Computed values

We ran r2SCAN+SOC on the Cd_In defect (next to 1 P and 3 Sb) in monoclinic InGaPSb in Cm, no. 8 (1 in every 9 substituted) and found that its ΔE_sub is 0.5 eV.
We ran optB88-vdW on Mn substituting for Mo in Ta2WMo in Fm-3m (1 in 8) (remark: doubtful: it includes the strain energy of another functional's geometry) and found that its ΔE_sub is 0.1 eV.
When monoclinic Sc2Ga3AlN6 in C2/m, no. 12 is calculated with r²SCAN (remark: doubtful), the directionally averaged hole effective mass (harmonic mean) is 1.035 mₑ.
We ran r²SCAN on the (010) surface of Ba3Al2GeSi in Imm2 (12.5 Å film) and found that its density of electronic states g(E) within roughly 0.2 eV on either side of the Fermi level is 0.588 states/eV per atom.
We ran r²SCAN on Cd substituting for Ga (11-fold site) in CoGa2 in P21/m (1 in 24) and found that its density of electronic states g(E) within roughly 0.4 eV on either side of the Fermi level is 0.401 states/eV per atom.
We ran HSE06 on the neutral O_i defect in hexagonal NaCaLuH6 in P-6, no. 174 (54-atom simulation cell) and found that its computed largest eigenvalue gap in the neighborhood of the Fermi level is 4.269 eV and its computed E_LUMO − E_HOMO is 4.269 eV.
When orthorhombic Fe2Pd7(001) surface in Fmmm, no. 69 (11.6 Å slab) is calculated with HSE06, the density of electronic states g(E) within roughly 0.2 eV on either side of the Fermi level is 0.295 states/eV per atom, the spin polarization near the Fermi level is -26.19 % and the largest atomic spin magnetic moment is 3.879 μ_B.
When the neutral Sb_As defect (site 2 of 3) in orthorhombic Ga6As5Sb in Pmm2, no. 25 (24-atom cell, chemical potentials of the pure elements) is calculated with r²SCAN, the ΔEf is 0.7 eV.
When tetragonal NaAcPb2S4 in I4/mmm, no. 139 is calculated with r2SCAN+SOC, the directionally averaged hole effective mass (harmonic mean) is 0.112 mₑ.
When orthorhombic CdSn7O8 in Pmm2, no. 25 is calculated with r2SCAN+rVV10, the atomic volume is 17 Å³/atom.
We ran LDA on the Pd_Si defect in A15 Mo3Si in Pm-3n, no. 223 (25% Pd doping) and found that its density of electronic states g(E) within roughly 0.4 eV on either side of the Fermi level is 0.527 states/eV per atom.
When the Cd_Ag defect in rhombohedral Fr3Ag3Sb2 in R-3m, no. 166 (1 in every 12 substituted) is calculated with MS-B86bl (remark: doubtful: it includes the strain energy of another functional's geometry), the ΔE_sub is 0.7 eV.
When tetragonal V2CrMo3Mn6 in I4mm, no. 107 is calculated with SevenNet-l3i5 (machine-learned potential), the formation energy per atom is -0.1 eV atom⁻¹.
When trigonal LuLi2Ag3 in P-3m1, no. 164 is calculated with PET-OMAD-S (machine-learned potential), the formation energy per atom is -0.2 eV atom⁻¹.
We ran r²SCAN on Sn substituting for Ir in Ba2IrO4 in I4/mmm (1 in 5) and found that its ΔE_sub is -3.4 eV.
We ran HSE06 on tetragonal FeSb2O6(100) surface in P42/mnm, no. 136 (7.0 Å slab) and found that its total magnetic moment per atom is 0.4 Bohr magnetons per atom.
When Sn substituting for In in Mg2TiRh4In in P4/mmm (1 in 4) is calculated with optB88-vdW, the density of electronic states g(E) within roughly 0.4 eV on either side of the Fermi level is 0.264 states/eV per atom.
We ran BEEF-vdW on the neutral V_Zn defect (site 3 of 3) in orthorhombic LaZn4 in Cmcm, no. 63 (30-atom simulation cell) and found that its density of electronic states g(E) within roughly 0.4 eV on either side of the Fermi level is 0.675 states/eV per atom.
When triclinic K2MnHgCl6(110) surface in P-1, no. 2 (10.8 Å slab) is calculated with PBEsol (remark: not the ground state), the surface energy is 0.1 J/m2.
We ran PBEsol on tetragonal Sr2Pd2Ag(100) surface in P4/mbm, no. 127 (14.8 Å slab) and found that its work function Φ is 2.5 eV.
When tetragonal Sc3AgIn2(110) surface in P4/mmm, no. 123 (7.1 Å slab) is calculated with LDA (remark: doubtful: it includes the strain energy of another functional's geometry), the surface energy is 1.4 J/m2.
We ran r²SCAN on the Ag_Si defect in Ni2SiO4 spinel (1 in every 4 substituted) and found that its mean distance between the dopant and its 4 nearest neighbours is 2.110 Å and its relative variation of the volume per atom is 4.272 %.
Experiment gives Li2CuO2 (orthorhombic Immm) an ordered moment of 0.96 μB (for Cu, powder neutron diffraction). When Li2CuO2 in C2/m is calculated with MVS, the largest atomic spin magnetic moment is 0.557 μ_B.
When trigonal TiMo3Se2Te6 in P3m1, no. 156 is calculated with r2SCAN+rVV10, the density of electronic states g(E) within roughly 0.4 eV on either side of the Fermi level is 0.236 states/eV per atom.
We ran MACE-MPA-0 (machine-learned potential) on tetragonal LaPdAgSn2 in P4/nmm, no. 129 and found that its atomic volume is 24 Å³/atom.
We ran optB88-vdW on orthorhombic Mo2C(010) surface in Pnnm, no. 58 (13.0 Å slab) and found that its density of electronic states g(E) within roughly 0.2 eV on either side of the Fermi level is 0.653 states/eV per atom.
We ran HSE06 on orthorhombic La2Ru2Al(100) surface in Immm, no. 71 (6.0 Å slab) (remark: doubtful: it includes the strain energy of another functional's geometry) and found that its surface energy is 1.2 J/m2.
When tetragonal MgZrZn2(110) surface in P4/mmm, no. 123 (10.9 Å slab) is calculated with HSE06, the computed energy gap is 0.0 eV.
When the (11-20) surface of In2TeSe in R-3m (6.4 Å film) is calculated with WC (remark: doubtful: it includes the strain energy of another functional's geometry), the surface energy is 0.4 J/m2.
We ran r2SCAN+D3(BJ) on orthorhombic In3Al2As4Sb(010) surface in Imm2, no. 44 (6.4 Å slab) and found that its E_vac − E_VBM is 4.8 eV.
When the (001) surface of GeO2 in C2/m (10.5 Å film) is calculated with HISS, the E_vac − E_VBM is 10.5 eV.
We ran PET-OMat-S (machine-learned potential) on the Ti_Sc defect (next to 10 Al and 3 Cu) in orthorhombic Sc2PdCuAl4 in Amm2, no. 38 (1 in every 8 substituted) and found that its ΔE_sub is 0.7 eV.